Calculated properties

TiNb2Ga3 in Cmmm, on the lattice of TiV2Ga3 | DFT-HSE06 | density of states within about 0.2 eV of the Fermi level: 0.246 states/eV per atom | shear modulus (Hill average): 98.42 GPa | Young's modulus (Hill average): 259.4 GPa | Poisson's ratio (Hill average): 0.318 | longitudinal speed of sound in a polycrystal: 6.549 km/s | transverse speed of sound in a polycrystal: 3.385 km/s
Au<sub>5</sub>Pt intermetallic in P-62m | r2SCAN+SOC | theoretical band gap: 0.00 eV
IrCo3Ni in Imm2 | DFT-r2SCAN | transverse speed of sound in a polycrystal: 2.900 km/s | elastic Debye temperature: 426.3 K
barium platinum silicide (Ba<sub>2</sub>Pt<sub>6</sub>Si) in C2/m, same cell size and shape as Ca<sub>2</sub>Pt<sub>6</sub>Si | DFT-PBEsol | density of states within about 0.2 eV of the Fermi level: 0.292 states/eV per atom
FeSn<sub>5</sub> intermetallic in I4/mcm | DFT-PBEsol | transverse speed of sound in a polycrystal: 1.452 km/s | elastic Debye temperature: 171.4 K
Co<sub>4</sub>Cu<sub>3</sub> intermetallic in I4/mmm, -1% [100] uniaxial strain | MEAM (force field) | energy relative to the unstrained cell: 0.741 meV/atom | uniaxial stress, positive in tension: -2.084 GPa
Sc<sub>5</sub>PdGa<sub>4</sub> intermetallic in P4/mmm | vdW-DF2 | volume: 19.9 Å³/atom
Co<sub>2</sub>In<sub>2</sub>Cu intermetallic in R3m | vdW-DF2 | density of states within about 0.2 eV of the Fermi level: 1.027 states/eV per atom | spin polarisation near the Fermi level: -54.43 % | largest spin moment on one atom: 1.123 μB
Rh4Ru in R-3m, on the lattice of Rh4Ni | BEEF-vdW | density of states within about 0.2 eV of the Fermi level: 1.136 states/eV per atom
titanium iridium germanide (TiIrGe) in P-62m | LDA (VWN) | density of states within about 0.2 eV of the Fermi level: 0.738 states/eV per atom
gold tin antimonide (AuSnSb) in P2<sub>1</sub>3 | DFT-r2SCAN | density of states within about 0.4 eV of the Fermi level: 0.379 states/eV per atom
calcium manganese oxide (Ca<sub>2</sub>MnO<sub>3</sub>) in Immm, +3.6% [010] uniaxial strain | DFT (LDA) | largest spin moment on one atom: 4.286 μB
yttrium niobium oxide (YNbO<sub>4</sub>) in P-4m2 | DFT-r2SCAN | theoretical band gap: 2.08 eV; vs expt.: YNbO4 (C2/c): optical gap = 4.1 eV (absorbance spectrum)
Mg3Y4Ga in P4/mmm, +3% biaxial strain in the (001) plane | DFT-PBEsol | theoretical band gap: 0.00 eV
niobium germanide (NbGe<sub>2</sub>) in I4/mmm, under biaxial strain of +1.5% in the (001) plane | HISS | density of states within about 0.2 eV of the Fermi level: 0.244 states/eV per atom | mean Fermi velocity: 8.958 10⁵ m/s | energy relative to the unstrained cell: 8.519 meV/atom | mean in-plane stress, positive in tension: 5.646 GPa
Mg<sub>6</sub>CdAl intermetallic in P4/mmm, same cell size and shape as Mg<sub>6</sub>InAl | mBEEF | theoretical band gap: 0.00 eV
copper tin chloride (CuSnCl<sub>3</sub>) in Pm | DFT-HSE06 | theoretical smallest direct gap: 3.509 eV
C<sub>18</sub>H<sub>12</sub>N<sub>6</sub>NiS<sub>4</sub> in P-1, pressurized to 1 GPa | r2SCAN+D3(BJ) | longest distance from C to its first shell of neighbours: 1.404 Å | change in volume: -5.323 %
BaErP2O8 in P-3m1 | DFT-HSE06 | hole mass (harmonic mean over directions): 2.391 m_e | largest spin moment on one atom: 3.424 μB
zirconium tantalum nitride (Zr<sub>4</sub>TaN<sub>4</sub>) in I4/m | DFT-PBEsol | density of states within about 0.2 eV of the Fermi level: 0.314 states/eV per atom
lanthanum yttrium boride (LaY<sub>2</sub>B<sub>6</sub>) in R-3m, under biaxial strain of +2% in the (0001) plane | mBEEF | theoretical band gap: 0.00 eV
zinc aluminum telluride (ZnAl<sub>2</sub>Te<sub>4</sub>) in P-42m | DFT-HSE06 | volume: 30.8 Å³/atom
hexagonal-diamond Ge in P63/mmc | rSCAN | volume: 22.9 Å³/atom; vs expt.: Ge (Fd-3m): volume = 22.63 Å³/atom (diffraction)
Hf<sub>2</sub>Co<sub>2</sub>Ag intermetallic in P4/mbm | PET-OMat-S (machine-learned potential) (remark: without LO-TO splitting) | top optical phonon: 236 cm-1
h-W<sub>2</sub>N<sub>3</sub>, pressurized to 3 GPa | HSE06+D3(BJ) | theoretical band gap: 0.00 eV
BaIrF6 in R-3m, -3% uniaxial strain along [11-20] | SevenNet-0 (machine-learned potential) | energy relative to the unstrained cell: 1.035 meV/atom | uniaxial stress, positive in tension: -0.614 GPa
vanadium molybdenum telluride (V<sub>2</sub>MoTe<sub>6</sub>) in C2/m | DFT-r2SCAN (remark: doubtful) | density of states within about 0.2 eV of the Fermi level: 0.348 states/eV per atom
Sc<sub>4</sub>AsTe<sub>4</sub> in I4/m | DFT (LDA) | density of states within about 0.2 eV of the Fermi level: 0.418 states/eV per atom
ordered Mg<sub>0.4</sub>Zn<sub>0.6</sub>S<sub>0.6</sub>Te<sub>0.4</sub> in R3m | DFT-r2SCAN | volume: 24.4 Å³/atom
strontium rhodium oxide (SrRhO<sub>3</sub>) in Imma | PBEsol+DMFT | largest lasting moment of a d shell in the paramagnet: 0.516 μB | largest instantaneous moment of a d shell: 1.407 μB | mass enhancement of the quasiparticles: 1.543
lithium niobium vanadium telluride (Li<sub>2</sub>NbVTe<sub>4</sub>) in P-6m2 | DFT-PBEsol | mean electron mass: 0.96 m_e
Ag<sub>2</sub>SrC<sub>2</sub>O<sub>6</sub> in P-3 | r2SCAN+rVV10 | volume: 13.9 Å³/atom